Computed values

Q: What does HSE give for MnN2Se2 in P-3m1?
A: The net moment is 0.61 μB per atom.

Q: What does GGA-PBEsol give for Fe2Ga in #164?
A: The net moment is 1.47 μB per atom.

Q: What does LDA give for CaCrO2 in #123 (remark: not the ground state)?
A: The net moment is 0.44 μB per atom.

Q: What does r²SCAN give for BaLaFeTaO6 in #82 (under uniaxial strain of -1.6% in the [100] direction)?
A: The net moment is 0.40 μB per atom.

Q: What does LDA (VWN) give for Y2CoNi4Si3 in #115 (under uniaxial strain of +2% in the [100] direction)?
A: The net moment is 0.19 μB per atom.

Task: estimate the GGA-PBEsol result for CrPd5As in #123 (remark: not the ground state).
Answer: net moment 0.48 μB per atom

Q: What does GGA-PBEsol give for Fe3TlGe2 in #191 (remark: not the ground state)?
A: The net moment is 0.71 μB per atom.

Task: estimate the HSE result for TaWIr3Co3 in Amm2 (at 20 GPa).
Answer: net moment 0.40 μB per atom

Task: estimate the r²SCAN result for CsCl-type ErZn.
Answer: net moment 1.44 μB per atom

Task: estimate the MS0 result for Sr2RhMnN in #123.
Answer: net moment 0.94 μB per atom

Q: What does GGA-PBEsol give for MnNi5 in #65?
A: The net moment is 0.99 μB per atom.

Q: What does r2SCAN+SOC give for InMn2Rh3 in #123?
A: The net moment is 1.49 μB per atom.

Task: estimate the r²SCAN result for VScO3 in P63/mmc.
Answer: net moment 0.40 μB per atom

Q: What does r2SCAN+rVV10 give for C6H23N3NiO7Se in #2 (lattice parameters set to C6H23N3NiO7S values)?
A: The net moment is 0.05 μB per atom.

Q: What does HSE give for Mg2GdPt9 in #166 (lattice parameters set to Mg2GdNi9 values) (remark: doubtful)?
A: The net moment is 0.57 μB per atom.

Task: estimate the GGA-PBEsol result for HfTaCoSi2 in #119.
Answer: net moment 0.21 μB per atom

Task: estimate the LDA result for IrCo2 in #164 (ε_biax = +2.4% in the (0001) plane).
Answer: net moment 0.00 μB per atom

Q: What does r²SCAN give for Co7Ag in #42 (ε_biax = +3% in the (001) plane)?
A: The net moment is 1.59 μB per atom.

Q: What does MS0 give for CoPtPdNi5 in #123 (under uniaxial strain of +1% in the [110] direction)?
A: The net moment is 0.82 μB per atom.

Q: What does HSE give for ZrNi4Sb in #216 (ε_biax = -1.2% in the (001) plane)?
A: The net moment is 0.20 μB per atom.

Task: estimate the GGA-PBEsol result for Ti5Co4Al in P4/mmm (-1% biaxial strain in the (110) plane) (remark: doubtful).
Answer: net moment 0.22 μB per atom

Q: What does GGA-PBEsol give for MnGaGe in #129 (+2% biaxial strain in (001), no Poisson relaxation)?
A: The net moment is 0.56 μB per atom.
Experimentally, unstrained MnGaGe (P4/nmm) has a net moment of 0.553 μB/atom (at 4.2 K, from the saturation magnetisation).

Task: estimate the r²SCAN result for Ca2RuZnO6 in #87.
Answer: net moment 0.20 μB per atom

Task: estimate the GGA-PBEsol result for Co2WAl2 in #139.
Answer: net moment 0.32 μB per atom

Q: What does GGA-PBEsol give for Fe3Se2 in Cmcm?
A: The net moment is 0.94 μB per atom.

Q: What does GGA-PBEsol give for Ca2MnO4 in #139 (remark: not the ground state)?
A: The net moment is 0.43 μB per atom.

Task: estimate the AM05+U result for FrCrSe2 in #166.
Answer: net moment 0.75 μB per atom

Task: estimate the r²SCAN result for Fe5Mn3 in I4/mmm.
Answer: net moment 3.05 μB per atom

Q: What does MN15-L give for TiFe3Al2 in #123 (ε_biax = -1.2% in the (001) plane) (remark: doubtful)?
A: The net moment is 0.79 μB per atom.

Q: What does SCAN give for NbCo2Si in #225?
A: The net moment is 0.73 μB per atom.

Q: What does LDA give for Co3Ni2 in R-3m?
A: The net moment is 1.18 μB per atom.
As measured, Co0.6Ni0.4 (alloy, Fm-3m) has a saturation moment per atom of 1.33 μB.

Task: estimate the GGA-PBEsol result for MgVF6 in #12 (ε_biax = +2% in the (100) plane).
Answer: net moment 0.12 μB per atom